DFT results

r2SCAN meta-GGA run on ordered Mg0.25Cd0.75Te in Amm2 finished: electron effective mass = 0.12 m0
HSE06@PBE run on lead tin oxide (PbSnO2) in P4/nmm, biaxial ε∥ = +0.8%, (001) plane finished: calculated band gap Eg = 1.38 eV
DFT-LDA run on Cs2SnPCl in P-6m2 finished: average DOS within approximately ±0.2 eV of the Fermi level = 0.489 states/eV per atom
GGA-PBEsol run on potassium copper hydride (KCuH3) in Pm-3m, in the KCrH3 lattice finished: lowest optical phonon frequency at Γ (imaginary shown as negative) = 136.0 1/cm
HSE06+D3(BJ) run on cubic gallium mononitride finished: calculated band gap Eg = 3.05 eV; vs expt.: band gap = 3.28 eV (zincblende)
DFT-LDA run on wurtzite magnesium telluride in P6_3mc finished: V/N = 32.5 Å³ per atom; vs expt.: volume = 33.00 Å³/atom (diffraction)
PET-MAD-S 1.6 (machine-learned potential) run on ordered BaZr0.5Ti0.5O3 in P4/mmm finished: V/N = 13.8 Å³ per atom
GGA-PBE run on intermetallic Zr2NiCo3 in R-3m finished: formation energy per atom = -0.35 eV per atom
GFN1-xTB (tight binding) run on platinum(IV) selenide, sheet finished: directionally averaged hole effective mass (harmonic mean) = 2.033 m0
GGA-PBEsol run on TaTi3Si3Ge in Pmm2, biaxial ε∥ = +1.2%, (001) plane finished: V/N = 15.0 Å³ per atom
PET-OMat-S (machine-learned potential) run on InB4P5 in R3m (remark: doubtful: it includes the strain energy of another functional's geometry) finished: formation energy per atom = -0.20 eV per atom
r2SCAN meta-GGA run on ordered Zr0.25Ti0.75Si in Pmmm (remark: doubtful: it includes the strain energy of another functional's geometry) finished: formation energy per atom = -0.50 eV per atom
r2SCAN meta-GGA run on zirconium vanadium carbide (ZrVC2) in C2/m, -1.6% [100] uniaxial strain finished: d_max from C to its first coordination shell = 2.350 angstrom, average transverse strain = 0.458 %
GGA-PBE run on barium titanium lead oxide (Ba2TiPbO6) in Amm2, biaxial ε∥ = +3%, (001) plane finished: V/N = 15.7 Å³ per atom
SevenNet-0+D3(BJ) (machine-learned potential) run on monoclinic InSe in C2/m (remark: doubtful: it relaxed to a cell whose proportions differ from the given one's by over 8%) finished: V/N = 25.5 Å³ per atom
DFT-LDA run on ordered K0.5Li0.5NbO3 in R3 (remark: doubtful) finished: directionally averaged hole effective mass (harmonic mean) = 2.662 m0
HSE03 run on ordered W0.5Mo0.5Te2, sheet finished: VBM depth below vacuum = 5.00 eV
GGA-PBE run on orthorhombic germanium(II) selenide (remark: doubtful: it includes the strain energy of another functional's geometry) finished: total energy with respect to the NaCl-type structure = -0.99 meV/atom
RPBE run on Sc2SeTe2, sheet finished: VBM depth below vacuum = 5.20 eV
vdW-DF-cx run on Cs2FBr in R-3m finished: V/N = 34.9 Å³ per atom
PBE+D3(BJ) run on MoReSSe3 in P3m1 finished: formation energy per atom = -0.46 eV per atom
GGA-PBE run on Y2Sc3InSb6 in Cm finished: V/N = 27.9 Å³ per atom
GGA-PBE run on ordered In0.4Ga0.2Al0.4P in Cm, -3% biaxial (010) strain at constant perpendicular cell length finished: energy difference ΔE with respect to the unstrained lattice = 23.99 meV/atom, mean in-plane normal stress in the tension-positive convention = -5.870 GPa
optB88-vdW run on BiAlSb2Te6 in R3m, +2.4% biaxial strain in the (0001) plane finished: V/N = 34.0 Å³ per atom
MACE-MPA-0+D3(BJ) (machine-learned potential) run on ordered Mg0.375Zn0.625O in P3m1, biaxial ε∥ = +1%, (11-20) plane finished: energy difference ΔE with respect to the unstrained lattice = 1.348 meV/atom, mean in-plane normal stress in the tension-positive convention = 1.811 GPa
GGA-PBE run on wurtzite ZnSe in P63mc finished: calculated minimum direct band gap = 1.182 eV; vs expt.: band gap = 2.8 eV (wurtzite)
GGA-PBE run on CaSbI in Fmmm finished: average DOS within approximately ±0.2 eV of the Fermi level = 0.498 states/eV per atom
GGA-PBEsol run on antiperovskite Ca3SbN finished: volumetric mass density = 3.819 g cm⁻³, nearest-neighbor distance averaged over all atoms = 2.605 angstrom, length of lattice vector a = 4.811 angstrom, mean Sb-site bond distance (CN = 12) = 3.402 angstrom; vs expt.: a = 4.854 Å (cubic antiperovskite)
GGA-PBE run on hafnium tantalum niobium carbide (HfTa2Nb2C5) in R-3m, biaxial ε∥ = -1.5%, (0001) plane finished: V/N = 11.2 Å³ per atom
PET-OMat-S (machine-learned potential) run on intermetallic PtCo2Al6 in Immm finished: bulk modulus = 119 GPa
PBE+D3(BJ) run on indium gallium aluminum phosphide (InGaAlP3) in P3m1, biaxial ε∥ = +1.5%, (11-20) plane finished: calculated minimum direct band gap = 1.058 eV
r2SCAN meta-GGA run on titanium tantalum niobium nitride (TiTa2Nb3N6) in P3m1, biaxial ε∥ = +1.6%, (0001) plane finished: average DOS within approximately ±0.4 eV of the Fermi level = 0.295 states/eV per atom, energy difference ΔE with respect to the unstrained lattice = 12.66 meV/atom, mean in-plane normal stress in the tension-positive convention = 11.57 GPa